{"compound": "hexagonal Cs3CuO3", "space_group": "P63/m, No. 176", "system": "pH: 7", "method": "a Pourbaix diagram (r²SCAN, with tabulated energies of ions and oxides)", "Gibbs free energy relative to the stable Pourbaix phases at 1.23 V and pH 7 [eV/atom]": 0.92, "dissolved plus gaseous atom fraction on an O- and H-free basis (pH = 7, E = 1.23 V) [%]": 75, "volume ratio of oxygen-containing solid products to the parent phase at pH 7 and 1.23 V": 0.1}
{"compound": "tetragonal CaNi4P3", "space_group": "P4/mmm, No. 123", "method": "r2SCAN meta-GGA", "V/N [Å^3/atom]": 13.2}
{"compound": "monoclinic Y2CrMoO6", "space_group": "P21/c, No. 14", "method": "r2SCAN meta-GGA", "net spin moment [μB/atom]": 0.00}
{"compound": "monoclinic Li3Ti4O9", "space_group": "Pm, No. 6", "system": "spin-unpolarized", "method": "r2SCAN meta-GGA", "E_form [eV/atom]": -3.00}
{"compound": "trigonal Li3Nd2LuSe2S4", "space_group": "P-3m1, No. 164", "system": "(0001) facet", "method": "r2SCAN meta-GGA", "specific surface energy [J m⁻²]": 0.32}
{"compound": "monoclinic Sr(OH)2·H2O", "space_group": "Cm, No. 8", "method": "r²SCAN+rVV10", "highest hole effective mass in any crystal direction [m₀]": 15.56, "m*_DOS,h [m₀]": 11.88, "splitting between the top two valence bands at the VBM [eV]": 0.20, "minimum splitting between the top two valence bands near the VBM [eV]": 0.01}
{"compound": "monoclinic Cs4SrV2O8", "space_group": "C2, No. 5", "method": "DFT (PBE)", "E_form [eV/atom]": -2.35}
{"compound": "cubic NaHfIrSn", "space_group": "F-43m, No. 216", "method": "r2SCAN meta-GGA", "theoretical density [g/cm³]": 11.96, "decomposition energy ΔEd (compound minus competing phases) [meV/atom]": 180, "crystal binding energy relative to isolated atoms [eV/atom]": 4.93}